Computed values

At the PBEsol level, HfCo4Al8 [I4/mmm] shows a cell volume per atom of 13.4 A^3/atom. According to PBE+D2, GeMoN2F4 [Amm2] (remark: doubtful) has an effective mass of electrons of 3.96 m_e. At the PBEsol level, fcc Au shows a single-crystal elastic constant C44 of 38.34 GPa, a VRH Poisson's ratio of 0.430, a longitudinal acoustic velocity (polycrystalline average) of 3.326 km s⁻¹, a polycrystalline transverse sound velocity of 1.165 km s⁻¹ and a Debye temperature derived from elastic moduli of 152.6 K. In experiments on it, the C44 is 42 GPa (fcc, 298 K), the Poisson's ratio is 0.42 (hard drawn), the longitudinal speed of sound is 3240 m/s (293 K, hard-drawn), the transverse speed of sound is 1.2 km/s (polycrystal, 295 K) and the Debye temperature is 170 K (approximate). At the PBE level, NdNi9Sn4 [I4/mcm] shows a cell volume per atom of 15.3 A^3/atom. According to PET-OMat-S (machine-learned potential), grattarolaite (Fe3PO7) (+1.2% biaxial strain in the (0001) plane) (remark: not the ground state) has a strain energy of 1.850 meV per atom and an average in-plane normal stress (+ tensile, − compressive) of 2.100 GPa. At the PBE level, Pb2ZrSnO6 [P4mm] (on the lattice of Pb2ZrTiO6) shows an orientationally averaged effective hole mass (harmonic average) of 0.597 m_e. At the MACE-MPA-0 (machine-learned potential) level, Na2CdSiO4 [C2221] (remark: without LO-TO splitting) shows a maximum zone-center phonon frequency (no LO-TO splitting) of 877 1/cm. According to PBEsol, Co3NiSi8 [Pm-3m] has an enthalpy of formation of -0.57 eV/atom. At the PET-MAD-S 1.6 (machine-learned potential) level, SnGe2O6 [C2/c] (+1% biaxial strain in the (001) plane) (remark: without LO-TO splitting) shows a maximum zone-center phonon frequency (no LO-TO splitting) of 963 1/cm. According to PBEsol, SiO2 [I4/mmm] (at 12 GPa) has an orientationally averaged effective hole mass (harmonic average) of 1.677 m_e. At the rSCAN level, GeZrO4 [R-3m] shows an orientationally averaged effective hole mass (harmonic average) of 1.486 m_e. According to MACE-MPA-0 (machine-learned potential), Nb2IrCo [P4/mmm] has a single-crystal elastic constant C44 of 67.19 GPa, a largest normal-mode wavenumber at the simulation cell's Brillouin-zone center of 230.4 1/cm, a VRH Poisson's ratio of 0.362, a longitudinal acoustic velocity (polycrystalline average) of 5.168 km s⁻¹, a polycrystalline transverse sound velocity of 2.404 km s⁻¹ and a Debye temperature derived from elastic moduli of 324.4 K. At the r2SCAN level, B2 FeAl shows a net spin moment of 0.39 μ_B/atom. According to LDA, CuPdOSe [Cm] has an electronic DOS in a window of about ±0.4 eV centered on the Fermi energy of 0.596 states/eV per atom. According to PBE, Al2Te3 [P61] has a crystal density of 4.404 g/cm3, an average nearest-neighbor distance ⟨dNN⟩ of 2.636 Å, a lattice parameter a of 7.501 Å, a cell length c of 20.28 Å and an average distance from the Te site to its 3 nearest neighbors of 2.731 Å. Measurements on Al2Te3 (hexagonal, P63mc) find a density of 4.5 g/cm³. At the PBEsol level, NbTi3Si8 [Pmm2] (+1% uniaxial strain along [100]) shows a cell volume per atom of 14.1 A^3/atom.